Calculated properties

Mg8SSe7 in P3m1, -4.5% biaxial strain in the (0001) plane | evGW0@r2SCAN | calculated direct gap Eg,dir 4.340 eV
trigonal Be3Mg3Se5Te in P3m1 | HSE06 hybrid DFT | calculated direct gap Eg,dir 2.944 eV | mh* (harmonic average over directions) 0.403 m₀
orthorhombic Ga2SbP in Pmc21 | DD-r2SCANH | calculated direct gap Eg,dir 0.894 eV
orthorhombic TaGa2PO8 in Cmmm, P = 6 GPa | DD-r2SCANH | calculated direct gap Eg,dir 3.996 eV
AgRa2ReO6 in Fm-3m | DSH | calculated direct gap Eg,dir 3.396 eV
CaPb3Ge2O8 in C2, +1% uniaxial strain along [010] | N12 | calculated direct gap Eg,dir 3.110 eV
tetragonal ZrBi2Cu2O4Se2 in I4/mmm | HSE06+D3(BJ) | calculated direct gap Eg,dir 1.623 eV
ZrSiS4 in I41/amd | PBEsol0 | calculated direct gap Eg,dir 3.373 eV
BiSeBr in P21/m | DD-RSH-CAM | calculated direct gap Eg,dir 2.475 eV; vs experiment: BiSeBr (Pnma): smallest direct gap = 1.54 eV (film, room-temperature photoluminescence peak)
Mg3GeZn3O7 in R3m | DFT (PBEsol) | calculated direct gap Eg,dir 0.952 eV
tetragonal barium lanthanum niobium oxide (BaLa2Nb2O9) in I4/mmm | HSE06 hybrid DFT | calculated direct gap Eg,dir 3.183 eV
double perovskite tricalcium tungstate | HSE06 hybrid DFT | calculated direct gap Eg,dir 4.947 eV
scandium aluminum chloride (ScAlCl6), sheet, strained +0.75% along both in-plane axes | SCAN | calculated direct gap Eg,dir 4.380 eV
monoclinic C16H11BrO in P21/c, P = 1 GPa | HSE06+D3 | calculated direct gap Eg,dir 2.664 eV | mh* (harmonic average over directions) 3.434 m₀
PbSrTi2O6 in P4/mmm, at 4 GPa | HSE06 hybrid DFT | calculated direct gap Eg,dir 3.383 eV
GaAl3P2As2 in Amm2, -2.4% biaxial strain in the (010) plane, other dimensions held | HSE06 hybrid DFT | calculated direct gap Eg,dir 1.859 eV | energy difference ΔE with respect to the unstrained lattice 16.40 meV per atom | mean in-plane stress (negative in compression) -5.291 GPa